At the HSE06 hybrid DFT level, cubic Ba2ZnUO6 (space group Fm-3m, cubic) shows a calculated band gap of 3.73 eV. According to r2SCAN meta-GGA, NaTmMo2O8 (space group P4/nnc) (remark: 4f moments left out) has a net magnetic moment of 0.00 μB per atom. According to r2SCAN+U, triclinic GeVO(PO4) (space group P-1, triclinic) has a net magnetic moment of 0.00 μB per atom. At the HSE06 hybrid DFT level, tetragonal Cu3AsS4 (space group I-42m, tetragonal) shows a calculated band gap of 1.18 eV. Experimentally, Cu3AsS4 (I-42m) has a band gap of 1.2 eV. At the r2SCAN meta-GGA level, orthorhombic Y12Pd5In (space group Immm, orthorhombic) shows a bulk modulus of 62 GPa. At the r2SCAN+rVV10 level, weberite-type Ca2Sb2O7 shows a formation energy of -2.43 eV per atom. According to r2SCAN0, monoclinic Sc8TcSi7O28 (space group Cm, monoclinic) has a density of 3.60 g/cm³ and an energy above competing phases of 57 meV/atom. At the r2SCAN meta-GGA level, cubic SnGe7 (space group P-43m, cubic) shows a shear modulus of 48 GPa and a Young's modulus of 116 GPa. According to r2SCAN+rVV10, the (0001) surface of AlGeTe3 (space group P-31m) has a semilocal electron affinity of 4.27 eV and a semilocal ionisation energy of 5.33 eV. According to r2SCAN+U, orthorhombic Ni7UO2(BO4)2(BO3)2 (space group Pnnm, orthorhombic) has a shear modulus of 86 GPa and a Young's modulus of 222 GPa. According to r2SCAN+rVV10, chalcopyrite ZnSiAs2 has an energy of the cheapest swap of two unlike atoms of 1.16 eV. At the DFT (PBEsol) level, orthorhombic YCoAl2 (space group Cmcm, orthorhombic) (compare: mixture) shows a volume in PBEsol of 17.18 Å³ per atom and a formation energy in PBEsol of -0.548 eV per atom. At the r2SCAN+rVV10 level, La6MoO12 (space group R-3) shows a bulk modulus of 134 GPa. At the r2SCAN meta-GGA level, 6H-SrMnO3 shows a density of 5.59 g/cm³, an energy above competing phases of 6 meV/atom and a cohesive energy of 5.33 eV/atom. At the HSE06 hybrid DFT level, hexagonal Y2CS (space group P6_3/mmc, hexagonal) shows a net magnetic moment of 0.00 μB per atom. At the r2SCAN meta-GGA level, tetragonal Hf2Ni2Pd (space group I4/mmm, tetragonal) shows a calculated band gap of 0.00 eV. At the HSEsol level, tetragonal PbAl2Te4 (space group P4/nbm, tetragonal) shows a formation energy of -0.53 eV per atom. According to r2SCAN meta-GGA, monoclinic Hf2GaGe (space group P2_1/m, monoclinic) has a density of 11.43 g/cm³, an energy above competing phases of -16 meV/atom, a cohesive energy of 5.60 eV/atom and a states at Fermi level of 0.36 per eV per atom. According to r2SCAN+rVV10, a neutral vacancy on the O sublattice (VO) in tetragonal PbTeO3 (space group P4_1, tetragonal) (O-rich) has a formation energy of 2.78 eV. At the r2SCAN+rVV10 level, monoclinic Ba2Ho(BO3)2Cl (space group P2_1/m, monoclinic) shows an electrons' distance to the next band at their edge of 0.03 eV, a holes' least distance to the next band, among the states near their edge of 0.03 eV, a hole mass in the lightest direction of 2.05 mₑ, a hole mass in the heaviest direction of 13.33 mₑ, a distance from the holes' edge to the other spin's of 0.00 eV and a holes' distance to the next band at their edge of 0.22 eV. At the DFT-LDA level, La4Ni3Ir (space group Pmm2) shows a volume of 21.4 Å³ per atom. At the r2SCAN meta-GGA level, the tetragonal Nb3B2(201) surface (space group P4/mbm, tetragonal) shows a work function of 4.20 eV. As measured, Nb3B2 (P4/mbm) has a work function of 3.37 eV (298 K). At the r2SCAN+rVV10 level, B20 RuSi shows a shear modulus of 117 GPa and a Young's modulus of 300 GPa. According to DD-r2SCANH, tetragonal BaNd2ZnO5 (space group I4/mcm, tetragonal) (remark: 4f levels left out) has an excess of the least direct gap over the band gap by DD-r2SCANH of 0.21 eV. According to r2SCAN+rVV10, orthorhombic Zn2VN3 (space group Cmc2_1, orthorhombic) has a calculated band gap of 1.45 eV. In experiments on Zn2VN3 (alloy, P63mc), the band gap is 2.15 eV (film, optical transmittance edge). At the HSE06 hybrid DFT level, rhombohedral Cd4ZnS5 (space group R3m, rhombohedral) shows a calculated least direct gap of 2.20 eV and a calculated band gap with spin-orbit coupling of 2.18 eV. At the the study of doping limits (r2SCAN, against HSE06's band edges) level, tetragonal Pt4SeS3 (space group P-4m2, tetragonal) shows a n-type doping limit below the conduction-band bottom of -0.097 eV and a p-type doping limit above the valence-band top of -0.59 eV. According to HSEsol, AgInTe2 chalcopyrite has a formation energy of -0.38 eV per atom. When AgInTe2 (I-42d) is measured, the formation enthalpy is -123 kJ/mol. At the G0W0 with spin-orbit coupling level, monoclinic BiSb3Se6 (space group P2_1/m, monoclinic) shows a calculated band gap of 0.66 eV. At the r2SCAN+rVV10 level, rhombohedral Sc5N4 (space group R-3m, rhombohedral) shows a calculated band gap of 0.00 eV. At the r2SCAN+U level, monoclinic Cu15Mg8NiO32 (space group C2/m, monoclinic) shows a volume of 11.0 Å³ per atom. According to r2SCAN meta-GGA, tetragonal ZrCu6Si2 (space group P4/mmm, tetragonal) has a shear modulus of 56 GPa and a Young's modulus of 149 GPa.